Simulation summary

* Sr4Ir4Ga2PbGe (I4mm): DFT (PBEsol) volume 23.5 Å³ per atom
* In4Al2PAs5 (P3m1): PET-OMat-S+D3(BJ) (machine-learned potential) volume 26.0 Å³ per atom
* Ta2MoWSi2C6 (Cm), +1.2% biaxial strain in the (001) plane: r2SCAN+D3(BJ)-ATM volume 12.5 Å³ per atom
* Cd5MgSTe5 (Pmm2): r2SCAN meta-GGA volume 33.2 Å³ per atom
* Nb7Co6 mu phase, +1.5% uniaxial strain along [11-20]: r2SCAN meta-GGA volume 14.2 Å³ per atom
* Sn4PbHgSe6 (C2/m): DFT (PBEsol) volume 26.1 Å³ per atom
* VO (F-43m): revTPSS (remark: not the ground state) volume 12.0 Å³ per atom [experiment: VO (Fm-3m): volume 8.57 Å³/atom (diffraction)]
* CaY2TiP4 (P2/m): DFT (PBEsol) volume 20.2 Å³ per atom